compound; symmetry; system; theory; remark; result; expt.
β′-CuZn; -; (1 1 0) surface, slab thickness = 18.8 Å; PBEsol+D3(BJ); -; work function 4.70 eV; -
ordered WS0.5Se1.5; No. 26; 2D form, 1L nanosheet; HSE06@PBE; -; computed band gap 2.13 eV; -
Na4SiO4; P-1; neutral Na vacancy (site 1 of 4), 36-atom cell, from the pure elements; PBEsol; -; formation energy 3.65 eV; -
In2AsSb; P3m1; (11-20) surface, 6.7 Å film; PBEsol; -; electron affinity 4.34 eV; -
SiO2; No. 33; (0 1 0) surface, slab thickness = 7.1 Å; PBE; -; surface energy 1.89 J/m²; SiO2 (amorphous): mean surface energy = 0.26 J/m² (296 K, total surface energy (enthalpy), heat of solution)
C15 LuFe2; -; Cu_Fe center, Cu doping level: 25%; PBE; -; "lattice constant a 7.206 Å; mean distance from the doped site to its 6 nearest neighbours 2.583 Å; change in volume per atom 2.396 %"; -
ZnGeN2; No. 14; -; r2SCAN; -; static dielectric constant 9.7; -
Sn4Ge2HfSiO16; No. 69; V_Sn (q = 0) center (site 2 of 2), 24-atom simulation cell; PBE; -; "net spin moment of the cell 3.995 μB; largest spin moment on one atom 0.427 μB"; -
BN; Fmm2; sheet, 3 layers; r2SCAN; -; hole mass (harmonic mean over directions) 0.710 m_e; -
PbSiGe2; No. 31; (1 0 0) surface, slab thickness = 8.4 Å; r2SCAN; doubtful: it includes the strain energy of another functional's geometry; surface energy 0.81 J/m²; -
MnP-type PdSi; Pnma; (010) surface, 5.2 Å film; MACE-MPA-0 (machine-learned potential); -; surface energy 1.30 J/m²; -
Ta4CN; No. 164; -; SCAN; -; density of states within about 0.4 eV of the Fermi level 0.346 states/eV per atom; -
MgLuLi2; No. 225; (1 1 0) surface, slab thickness = 10.0 Å; PBE; -; surface energy 0.70 J/m²; -
IrRh2Sn; No. 139; (1 0 0) surface, slab thickness = 7.9 Å; PBE; doubtful: it includes the strain energy of another functional's geometry; surface energy 1.71 J/m²; -
graphite (C); No. 194; 2D form, 1L nanosheet; revTPSS; doubtful; work function 4.15 eV; C (graphene, P63/mmc): work function = 4.6 eV (monolayer)
MnS; Cmc21; As substituting for S, 1 in 16; optB88-vdW; -; "net spin moment of the cell 1 μB; largest spin moment on one atom 4.082 μB"; -